First-principles data

Mn$_{2}$Mo$_{3}$O$_{11}$ (C2) by r2SCAN+U -> average volume per atom 19.4 Å³/atom
Ba$_{2}$ZnO$_{3}$ (R$\bar{3}$), no spin by r2SCAN+U -> average volume per atom 18.1 Å³/atom; vs experiment: Ba2ZnO3 (C2/c): volume = 17.36 Å³/atom (diffraction)
Ta8Ir (R-3) by DFT (r2SCAN) -> average volume per atom 17.4 Å³/atom
iridium monoboride (IrB) (P6$_{3}$/mmc), no spin by DFT (r2SCAN) -> average volume per atom 10.8 Å³/atom
phosphorus (P) (I$\bar{4}$3d) by DFT-PBE -> average volume per atom 16.9 Å³/atom; vs experiment: P (Cmce): volume = 19.03 Å³/atom (293 K, diffraction)
NaCaCrF$_{6}$ (P312) by r2SCAN+U -> average volume per atom 13.3 Å³/atom
K3TaS4 (I-43m) by HSEsol -> average volume per atom 28.5 Å³/atom; vs experiment: K3TaS4 (Pnma): volume = 29.71 Å³/atom (293 K, diffraction)
LaBi$_{3}$Fe$_{4}$O$_{12}$ (R3) by r2SCAN+U -> average volume per atom 12.4 Å³/atom
ThSnTe (P4/nmm) by DFT (r2SCAN) -> average volume per atom 30.0 Å³/atom
SrVOF$_{5}$ (P1) by r2SCAN+rVV10 -> average volume per atom 12.2 Å³/atom
CsNiO$_{2}$ (Cmce) by DFT (r2SCAN) -> average volume per atom 18.8 Å³/atom
Ba6PbSn2 (P-62m) by r2SCAN+rVV10 -> average volume per atom 43.7 Å³/atom
bismuth zinc titanate (Bi$_{2}$ZnTiO$_{6}$) (Pm) by HSE06+D3 -> average volume per atom 13.3 Å³/atom
LuNi$_{2}$Pb (Fm$\bar{3}$m) by DFT (r2SCAN) -> average volume per atom 16.7 Å³/atom
CoSbTe (Pmn21) by r2SCAN+rVV10 -> average volume per atom 20.6 Å³/atom
RbBaI$_{3}$ (R$\bar{3}$) by r2SCAN+rVV10 -> average volume per atom 53.6 Å³/atom